ZrPdSe<sub>4</sub> in P2/m, No. 10 (-1.2% strain applied along the [001] axis) was studied in DFT (LDA), where its calculated band gap equals 0.00 eV.
Ta<sub>2</sub>S<sub>5</sub> in Cmmm, No. 65 was studied in DFT-PBE, where its bulk modulus equals 77 GPa.
Within PET-MAD-S 1.6 (machine-learned potential), ScGa<sub>2</sub>BN<sub>4</sub> in P3m1, No. 156 is found to have a formation energy of -0.76 eV/atom.
PbSrCrBiSe<sub>6</sub> in F-43m, No. 216 was studied in WC, where its density of states within about 0.2 eV of the Fermi level equals 0.771 states/eV per atom, its spin polarisation near the Fermi level equals 38.54 % and its largest spin moment on one atom equals 2.603 μB.
TaGe in F-43m was studied in DFT (LDA), where its density of states within about 0.2 eV of the Fermi level equals 0.820 states/eV per atom and its mean Fermi velocity equals 3.884 10⁵ m/s.
CoNiSi<sub>2</sub> in Pmc2<sub>1</sub>, No. 26 was studied in DFT (LDA) (remark: doubtful: it includes the strain energy of another functional's geometry), where its formation energy equals -0.56 eV/atom.
Within MACE-MPA-0 (machine-learned potential), vacancy-ordered double perovskite Rb2SnCl6 in Fm-3m (+1.5% uniaxial strain along [110]) is found to have a volume of 31.8 Å³/atom. Measurements on unstrained Rb2SnCl6 (Fm-3m) find a volume of 28.94 Å³/atom (diffraction).
Within DFT (LDA), hafnium orthosilicate (HfSiO<sub>4</sub>) in I-4m2, No. 119 ((001)-plane biaxial strain: -1.5%) (remark: without LO-TO splitting) is found to have a highest zone-center phonon of 853 cm-1. When unstrained HfSiO4 (I41/amd) is measured, the highest zone-centre phonon is 1022 cm⁻¹ (powder, Raman spectroscopy).
LiCdPtSn in F-43m, No. 216 was studied in DFT-PBEsol, where its volume equals 17.2 Å³/atom.
Sr<sub>4</sub>Bi<sub>2</sub>O in I4/mmm, No. 139 was studied in SevenNet-0 (machine-learned potential), where its formation energy equals -1.49 eV/atom.
In<sub>4</sub>PAs<sub>2</sub>Sb in I-42m, No. 121 was studied in PET-OMAD-S (machine-learned potential), where its lowest optical phonon at the zone centre (negative if imaginary) equals 49.93 cm⁻¹.
Within DFT-PBE, W<sub>2</sub>FeB<sub>2</sub> in P4/mbm, No. 127 is found to have a magnetic moment of 0.34 μB/atom.
CaMgH4 in P21/m was studied in GW (G0W0@PBEsol), where its calculated smallest direct gap equals 4.904 eV.
Co<sub>2</sub>NiAl in I4/mmm, No. 139 was studied in DFT-PBE, where its volume equals 11.4 Å³/atom.
Pb<sub>5</sub>C<sub>4</sub>Ge in R3m, No. 160 (P = 3 GPa) was studied in MACE-MPA-0 (machine-learned potential), where its volume equals 20.2 Å³/atom.
magnesia (MgO) in P4<sub>2</sub>/mnm, No. 136 (+2% strain applied along the [001] axis) was studied in SevenNet-l3i5+D3(BJ) (machine-learned potential), where its energy relative to the unstrained cell equals 1.602 meV/atom and its uniaxial stress, positive in tension equals 2.036 GPa.
Within AM05, rock-salt magnesium sulphide in Fm-3m, No. 225 is found to have a hole mass (harmonic mean over directions) of 0.485 m_e.
Ba<sub>2</sub>TiMnO<sub>6</sub> in P4/mmm, No. 123 (constrained to the Sr<sub>2</sub>TiMnO<sub>6</sub> lattice) was studied in DFT-PBEsol, where its magnetic moment equals 0.30 μB/atom.
TiCrC2 in R-3m (-1.5% biaxial strain in the (11-20) plane) was studied in DFT-PBEsol, where its volume equals 8.8 Å³/atom.
HfP2S6 in Fdd2 (+1% biaxial strain in the (001) plane) was studied in TPSS, where its hole mass (harmonic mean over directions) equals 1.685 m_e.
GeSi11 in Cm (+2.4% biaxial strain in the (001) plane) was studied in optB88-vdW, where its hole mass (harmonic mean over directions) equals 0.195 m_e.
theta-aluminium oxide was studied in DFT (LDA), where its electron effective mass equals 0.39 m_e.
Within DFT (LDA), FeNiGe in P6<sub>3</sub>/mmc, No. 194 ((11-20)-plane biaxial strain: +1.6%) (remark: doubtful) is found to have an energy relative to the unstrained cell of 4.706 meV/atom and a mean in-plane stress, positive in tension of 3.977 GPa.
Ir<sub>2</sub>Hg<sub>2</sub>O<sub>7</sub> in Fd-3m, No. 227 was studied in DFT-PBE, where its formation energy equals -0.58 eV/atom.